Simulation summary

Ca2P (R-3m), biaxially strained by -1% in the (0001) plane; PBE+D3(BJ); density of states N(E) averaged over approximately EF ± 0.2 eV 0.644 states/eV per atom; Fermi velocity averaged over the Fermi surface 2.882 10⁵ m/s; strain energy 1.482 meV per atom; avg. in-plane stress (+ = tension) -0.734 GPa
KLuAg8Sb4 (C2/m), pressure: 6 GPa; DFT-PBE; length of lattice vector a 15.99 Å; cell parameter along the b axis 4.530 Å; unit cell dimension c 8.322 Å; density 8.912 g/cm³; mean nearest-neighbour (NN) spacing 2.836 Å; shortest K–neighbor distance in the first coordination shell 3.180 Å
PbHg2SeTe2 (Imm2); PW91; conduction-band effective mass 0.21 m_e
Y2InGa3N6 (P31m), biaxially strained by -3% in the (0001) plane; GLLB-SC; calculated Eg 2.21 eV
titanium dioxide(B); HSEsol; calculated Eg 4.35 eV [observed: band gap 3.0 eV (TiO2 (B), n-type)]
Ta2Mo4CN5 (P3m1), -1% biaxial strain in the (0001) plane; DFT-PBEsol; density of states N(E) averaged over approximately EF ± 0.4 eV 0.382 states/eV per atom
NiIn2 (P-3m1); DFT (r2SCAN); density of states N(E) averaged over approximately EF ± 0.2 eV 0.596 states/eV per atom; Fermi velocity averaged over the Fermi surface 6.115 10⁵ m/s
SrSi2 (P4132), -4.5% biaxial strain in the (111) plane, other dimensions held; DFT (r2SCAN); calculated Eg 0.00 eV [observed: unstrained SrSi2 (P4132): band gap 0.04 eV (infrared optical conductivity)]